{"formula": "alumotantite (TaAlO4)", "case": "(010) face, 11.3 Å slab", "xc": "DFT-PBEsol", "CBM depth below vacuum [eV]": 3.71}
{"formula": "ordered Mg0.5Hg0.5I2", "sg": "P2_1/m", "case": "atomically thin sheet, number of layers: 1", "xc": "PBE+D3(BJ)", "remark": "doubtful", "reciprocal of the direction-averaged inverse hole effective mass [mₑ]": 0.826}
{"formula": "Zn4Se2STe", "sg": "Pmm2", "xc": "PET-MAD-S 1.6 (machine-learned potential)", "K0 [GPa]": 59}
{"formula": "Cr3Ge", "sg": "Pm-3n", "experiment": "a = 4.623 Å (β-W type)", "xc": "DFT-PBEsol", "a [Å]": 4.528}
{"formula": "(100) InAg2N2I surface", "sg": "I-4m2", "case": "4.3 Å slab", "xc": "PET-OMAD-S (machine-learned potential)", "E_surf [J m⁻²]": 0.62}
{"formula": "ordered GaSe0.75S0.25", "sg": "P3m1", "case": "neutral point defect V_Ga (site 3 of 4), (0001)-oriented, in-plane biaxial strain of -2.4%, supercell size 32 atoms", "xc": "PBE+D3(BJ)", "remark": "doubtful", "largest displacement of a host atom [Å]": 1.301}
{"formula": "ordered ZrAs1.5P0.5", "sg": "Pm", "case": "neutral point defect V_P (7-fold site), cell size N_atoms = 24", "xc": "DFT-PBEsol", "DOS near EF (about ±0.4 eV) [states/eV per atom]": 0.314}
{"formula": "Al2ZnSe4", "sg": "I-4", "experiment": "volume = 23.58 Å³/atom (diffraction)", "xc": "DFT-PBE", "average volume per atom [Å3/atom]": 24.8}
{"formula": "NbTaCN", "sg": "Cm", "xc": "MACE-MPA-0 (machine-learned potential)", "average volume per atom [Å3/atom]": 11.3}
{"formula": "(0001) β-Sn3N4 surface", "case": "8.6 Å slab", "xc": "DFT-r2SCAN", "remark": "doubtful: it includes the strain energy of another functional's geometry", "E_surf [J m⁻²]": 1.86}
{"formula": "SnSi5Ge6", "sg": "Cm", "xc": "DFT-PBEsol", "formation energy per atom [eV atom⁻¹]": 0.04}
{"formula": "(110) ScYAs2 surface", "sg": "P4/mmm", "case": "11.2 Å slab", "xc": "DFT-PBE", "DOS near EF (about ±0.2 eV) [states/eV per atom]": 0.088}
{"formula": "MoWSe3Te", "sg": "P3m1", "case": "neutral point defect V_Se (site 1 of 3), 24-atom supercell, referenced to the pure elements", "xc": "PBE+D3(BJ)", "energy of formation [eV]": 3.45}
{"formula": "AlGaAsSb", "sg": "R3m", "case": "point defect O_As, 1-in-7 replacement", "xc": "DFT-PBE", "calculated energy of the lowest unoccupied state relative to the highest occupied state [eV]": 0.000}
{"formula": "In2Ca", "sg": "P6_3/mmc", "xc": "DFT (LDA)", "remark": "doubtful: it includes the strain energy of another functional's geometry", "formation energy per atom [eV atom⁻¹]": -0.58}
{"formula": "RhSi", "sg": "P21/c", "case": "(010) surface, 4.6 Å film", "xc": "DFT-PBE", "E_surf [J m⁻²]": 1.62}
{"formula": "CuPt-ordered Ga2PAs", "sg": "R3m", "case": "(11-20) surface, 5.9 Å film", "xc": "DFT (LDA)", "remark": "doubtful: it includes the strain energy of another functional's geometry", "E_surf [J m⁻²]": 0.94}
{"formula": "(110) InN surface", "sg": "F-43m", "case": "10.6 Å slab", "xc": "DFT-PBEsol", "⟨dNN⟩ [Å]": 2.120, "film thickness (nucleus to nucleus) [Å]": 8.930, "shortest interatomic distance [Å]": 2.061}
{"formula": "SnGeSi2O8", "sg": "C2/m", "case": "neutral Ge-on-Si antisite, 36-atom cell", "xc": "DFT-r2SCAN", "calculated largest eigenvalue gap in the neighborhood of the Fermi level [eV]": 3.231, "calculated energy of the lowest unoccupied state relative to the highest occupied state [eV]": 3.231}
{"formula": "GaInSeTe", "sg": "P3m1", "xc": "PBE+D3(BJ)", "a [Å]": 4.055, "c-axis lattice parameter [Å]": 16.70}
{"formula": "(0001) hcp Cd surface", "sg": "P6_3/mmc", "case": "7.9 Å slab", "xc": "DFT-PBEsol", "⟨dNN⟩ [Å]": 2.992, "film thickness (nucleus to nucleus) [Å]": 5.456, "shortest interatomic distance [Å]": 2.992}
{"formula": "(111) L12 Pt3Ag surface", "sg": "Pm-3m", "case": "4.5 Å slab", "xc": "RPBE", "calculated energy band gap [eV]": 0.00}
{"formula": "rutile GeO2", "sg": "P42/mnm", "case": "(001) surface, 4.4 Å film", "xc": "DFT-PBE", "⟨dNN⟩ [Å]": 1.812, "film thickness (nucleus to nucleus) [Å]": 3.277, "shortest interatomic distance [Å]": 1.791}
{"formula": "MgZnO2", "sg": "R-3m", "case": "(11-20) surface, 6.1 Å film", "xc": "DFT-PBE", "E_surf [J m⁻²]": 1.65}
{"formula": "B2 AlRu", "sg": "Pm-3m", "experiment": "Poisson's ratio = 0.28 (polycrystal, experimental column of Table 8)", "xc": "DFT-r2SCAN", "Voigt-Reuss-Hill Poisson ratio ν_VRH": 0.275, "longitudinal acoustic velocity (polycrystalline average) [km/s]": 6.865, "S-wave velocity of the polycrystalline material [km/s]": 3.827, "Debye temperature (elastic) [K]": 535.9}
{"formula": "ordered Mg0.75Zn0.25S", "sg": "Pm-3m", "xc": "DFT-r2SCAN", "calculated largest eigenvalue gap in the neighborhood of the Fermi level [eV]": 0.615, "calculated energy of the lowest unoccupied state relative to the highest occupied state [eV]": 0.615}
{"formula": "(100) BeLiAs surface", "sg": "P4/nmm", "case": "7.5 Å slab", "xc": "SCAN", "remark": "doubtful: it includes the strain energy of another functional's geometry", "E_surf [J m⁻²]": 0.67}
{"formula": "ordered InSe0.5S0.5", "sg": "Pmn2_1", "case": "point defect N_S, 25% N substitution", "xc": "DFT-PBEsol", "a [Å]": 3.935, "lattice parameter b [Å]": 10.84, "c-axis lattice parameter [Å]": 4.355, "average bond length at the dopant site (3 nearest neighbors) [Å]": 2.108, "lattice volume change on a per-atom basis [%]": -4.353}
{"formula": "Ge2PbC3", "sg": "P3m1", "case": "neutral point defect Cu_i, 24-atom supercell, referenced to the pure elements", "xc": "TPSS", "remark": "doubtful: it includes the strain energy of another functional's geometry", "energy of formation [eV]": 3.44}
{"formula": "(10-10) GeTe surface", "sg": "P6_3/mmc", "case": "7.4 Å slab", "xc": "DFT-PBEsol", "⟨dNN⟩ [Å]": 2.780, "film thickness (nucleus to nucleus) [Å]": 6.050, "shortest interatomic distance [Å]": 2.746}
{"formula": "(100) ordered Si0.5Sn0.5 surface", "sg": "Ama2", "case": "4.2 Å film with H-terminated surfaces", "xc": "r²SCAN+rVV10", "valence band maximum below the vacuum level [eV]": 5.17}
{"formula": "PtS2", "sg": "P-3m1", "case": "atomically thin sheet, 4 monolayers", "xc": "PBE+D3(BJ)", "CBM depth below vacuum [eV]": 4.87}